revTPSS gives Sc2SiSe (R-3m, No. 166) (uniaxial strain ε = +3% along [11-20]) a calculated band gap of 0.0 eV.

SCAN predicts that PtSnSe4 (Imma, No. 74) has a calculated band gap of 0.6 eV.

HSE06 gives V3TaHf2C4 (P-3m1, No. 164) (at the lattice parameters of Ti2TaV3C4) a calculated band gap of 0.0 eV.

PBEsol predicts that Cu2CdGeS2Te2 (Ama2) (+1.6% biaxial strain in the (100) plane) has a calculated band gap of 0.0 eV.

SOGGA gives MoCu2I6 (R-3, No. 148) a calculated band gap of 0.0 eV.

r²SCAN-L predicts that Ta5Mo (Cmmm) (at 12 GPa) has a calculated band gap of 0.0 eV.

PBEsol predicts that BaNb2O6 (barium metaniobate) (Pmma, No. 51) (ε_biax = -1.2% in the (001) plane) has a calculated band gap of 1.9 eV. Experimentally, unstrained BaNb2O6 (C2221) has a band gap of 3.77 eV (powder, diffuse reflectance).

HSE06 predicts that ordered MnGaAl0.5In0.5 (Amm2, No. 38) has a calculated band gap of 0.0 eV.

PBEsol+DMFT predicts that ZrMnY2S6 (R3, No. 146) (ε_biax = +0.8% in the (10-10) plane) has a calculated band gap of 1.9 eV.

AM05 predicts that Sc2C (discandium carbide) (P-3m1, No. 164) (at p = 16 GPa) has a calculated band gap of 0.0 eV.

HSE06 predicts that GaIn6P2Sb5 (R3m, No. 160) (at p = 3 GPa) has a calculated band gap of 0.0 eV.

DD-r²SCANH gives C3I3N3 (R-3c, No. 167) a calculated band gap of 5.1 eV.

PBEsol predicts that orthorhombic copper germanide (+2.4% uniaxial deformation along [010], cell otherwise fixed) has a calculated band gap of 0.0 eV.

BEEF-vdW gives Ru3IrGe4 (R3, No. 146) a calculated band gap of 0.0 eV.

SCAN0 gives high-pressure clinoenstatite (magnesium metasilicate) ([001], [010] shear strain component = +1.8%) a calculated band gap of 7.8 eV. In the lab, unstrained MgSiO3 (enstatite, Pbca) shows a band gap of 8.8 eV (300 K, normal-incidence specular reflectance).

HSE06 gives ordered Cd0.75Hg0.25S0.25Te0.75 (R3m, No. 160) a calculated band gap of 0.0 eV.